First-principles data

crystal & space group & case & theory & remark & result & observed \\
\hline
LaYS3 & P21/m & - & DFT (r2SCAN) & - & computed minimum direct band gap 1.11 eV & band gap 2.0 eV (at an unstated temperature) \\
MgAu2 & Cmcm & (131) surface, ending in MgAu2 over MgAu2 & DFT (r2SCAN) & - & work function 4.52 eV & - \\
monoclinic Ho$_5$S$_7$ & #12 & neutral Ho vacancy (VHo), Ho-rich chemical potentials, position 4i, (x, y, z) = (0.11, 0, 0.42) & DFT (r2SCAN) & - & ΔE$_f$ 2.91 eV & - \\
tetragonal AgCd$_2$AlTe$_4$(101) & #121 & terminated by a half layer of Ag, with Te beneath & r2SCAN+rVV10 & - & isotropic part of the surface stress tensor (positive for tension) 0.0 N/m & - \\
tetragonal Li$_4$NpO$_5$(101) & #87 & O-terminated, with Li, O and Np beneath, from the bulk band edges & DFT (r2SCAN) & - & ionization potential 5.12 eV & - \\
monoclinic Au$_2$(Se$_2$O$_5$)(SeO$_3$)$_2$ & #15 & Au vacancy (VAu), Wyckoff position 4c at (0.25, 0.25, 0) & r2SCAN with HSE06 band edges & further charges may be stable & ZPL position for hole capture by a center of charge 0 1.55 eV; reorganisation energy λ for hole capture by a centre of charge 0 1.30 eV & - \\
tetragonal Rb$_2$Cu$_2$TiS$_4$ & #132 & Nb-on-Ti substitution (NbTi), at the allowed chemical potentials that minimize its formation energy & r2SCAN with HSE06 band edges & further charges may be stable & energy of formation for net charge +1 with the electron chemical potential at the VBM -0.72 eV & - \\
rhombohedral MgPdF$_6$(01-12) & #148 & F-terminated, with 2 F beneath, from the bulk band edges & DFT (r2SCAN) & - & ionization potential 9.71 eV & - \\
monoclinic HgZn$_2$Se$_3$ & #9 & Tm-on-Hg substitution (TmHg), at the allowed chemical potentials that minimize its formation energy & r2SCAN+rVV10 with HSE06 band edges & - & defect formation energy at mid-gap 1.14 eV & - \\
rhombohedral VSiF$_6$(10-14) & #148 & F-terminated, with F and VSiF$_2$ beneath & r2SCAN+U & - & change in distance of the outermost F atoms from the slab midplane on relaxation -0.04 Å & - \\
cubic LiZnN(311) & #216 & terminated by a half layer of Li, with N beneath and, on the other side, terminated by a half layer of Li, with Zn beneath & DFT (r2SCAN) & - & average surface energy 1.69 J/m²; mean tensile surface stress averaged over in-plane directions 1.2 N/m & - \\
rock salt PbTe & #225 & interstitial H ($\mathrm{H_{i}}$) & r2SCAN+rVV10 with HSE06 band edges & - & (+1/−1) transition level above the valence band 0.78 eV; (+1/−1) transition level below the conduction band 0.36 eV & - \\
monoclinic LaEr$_3$S$_6$(100) & #11 & S-terminated, with Er and S beneath, from the bulk band edges & DFT (r2SCAN) & 4f levels left out & ionization potential 5.36 eV & - \\
rhombohedral NiSnF$_6$(10-14) & #148 & terminated by a half layer of F, with a half layer of F and NiSnF$_2$ beneath, from the bulk band edges & r2SCAN+U & - & electron affinity (EA) 5.47 eV & - \\
tetragonal HgZnTe$_2$ & #115 & Al-on-Zn substitution (AlZn) & r2SCAN+rVV10 with HSE06 band edges & - & (+1/0) donor level above the valence band 0.96 eV; (+1/0) donor level below the conduction band 0.00 eV & - \\
rhombohedral SrTi(BO$_3$)$_2$(01-12) & #148 & terminated by a half layer of O, with B, O, a half layer of O and SrTi beneath & DFT (r2SCAN) & - & change in distance of the outermost O atoms from the slab midplane on relaxation -1.82 Å & - \\
Ge & - & B migration by the interstitial mechanism, diamond-cubic, charge +1 & DFT (r2SCAN) & - & barrier to long-range migration in 3D 0.54 eV & - \\
α-CaF$_2$ & - & O–Y defect pair (OF–YCa) & hybrid DFT (HSE06) & - & (+1/0) donor level above the valence band 3.15 eV; (+1/0) donor level below the conduction band 6.30 eV & - \\
SiC & - & Cr interstitial migration, 4H, q = 0 & DFT (r2SCAN) & At the highest saddle the closed shell isn't the lowest electronic state; If the spin changes on the way, to 2 unpaired electrons, the barrier in r2SCAN in the smaller cell could be as low as 3.01 eV; If the spin changes on the way, to 4 unpaired electrons, the barrier in r2SCAN could be as low as 2.60 eV; If the spin changes on the way, to 4 unpaired electrons, the barrier in HSE06 could be as low as 2.50 eV; this method missed its lab check & migration barrier in the (0 0 1) plane 3.33 eV & - \\
rhombohedral Sb$_2$Te$_2$S & #166 & interstitial H ($\mathrm{H_{i}}$), at the allowed chemical potentials that minimize its formation energy & r2SCAN+rVV10 with HSE06 band edges & - & defect formation energy at mid-gap 1.52 eV & - \\
hexagonal GaTi$_3$N$_2$ & #194 & dilute solid solution of silicon & DFT (r2SCAN) & it replaces Ga & solution energy at the solubility limit 0.25 eV; volume change ΔV -3.2 Å³ per solute atom & - \\
orthorhombic BiIn$_2$IrO$_8$(010) & #65 & terminated by 2 O, with BiIn$_2$IrO$_4$ beneath, from the bulk band edges & DFT (r2SCAN) & - & ionization potential 6.79 eV & - \\
ZrSiO$_4$ & - & Cu interstitial migration, zircon-type, q = +2, unpaired electrons: 1 & CCSD(T) embedded in RPA+ & this method missed its lab check & migration barrier along [0 0 1] 0.30 eV & - \\
Cu3Au-type ScIr$_3$ & - & - & DFT (r2SCAN) & - & N(E$_F$) including spin-orbit coupling 1.12 per eV per atom; cohesive energy including spin-orbit coupling 6.45 eV per atom & - \\
AgFe(SO4)2 & C2/m & (110) surface, ending in O over S and O, from the bulk band edges & hybrid DFT (HSE06) & - & ionization potential 9.94 eV & - \\
russellite Bi$_2$WO$_6$ & - & interstitial O ($\mathrm{O_{i}}$) & r2SCAN with HSE06 band edges & - & zero-phonon line energy E$_{ZPL}$ for capture of an electron by the defect with charge -1 1.83 eV; relaxation energy for electron capture in charge state -1 1.47 eV; mean energy of the phonons coupled to electron capture by a center of charge -1 53 meV; lower bound to the Huang-Rhys S factor for electron capture at a centre in charge state -1 28.0; classical electron capture barrier for charge state -1 0.02 eV & - \\
SrZnAs$_{0.5}$Sb$_{0.5}$F & #129 & random solid solution & DFT (r2SCAN) & - & mean nearest-neighbour Zn–As distance 2.57 Å; mean nearest-neighbour Zn–Sb distance 2.72 Å & - \\
tetragonal Sr$_2$CaBN$_3$ & #123 & N vacancy (VN), position 1a, x/a = 0, y/b = 0, z/c = 0 & r2SCAN with HSE06 band edges & further charges may be stable & unpaired electron count at charge +3 0.00; unpaired electron count at charge +2 1; unpaired electron count at charge +1 0.00 & - \\
BiGa2S4 & P4/nnc & (100) surface, ending in 2 S over BiGa2 & DFT (r2SCAN) & - & surface energy σ 0.28 J/m² & - \\
monoclinic Sc$_2$Se$_3$(131) & #12 & Sc$_2$Se$_3$-terminated, with Sc$_2$Se$_3$ beneath & DFT (r2SCAN) & - & surface energy σ 0.48 J/m² & - \\
cubic ZrP$_2$O$_7$(100) & #205 & O-terminated, with P beneath, from the bulk band edges & hybrid DFT (HSE06) & - & electron affinity (EA) 4.26 eV & - \\
rhombohedral CaIr$_3$Si$_7$ & #167 & dilute solid solution of phosphorus & DFT (r2SCAN) & it replaces Si; with a chemical potential of -0.13 eV for the replaced atom & E$_{sol}$ relative to the pure solute element -0.15 eV & - \\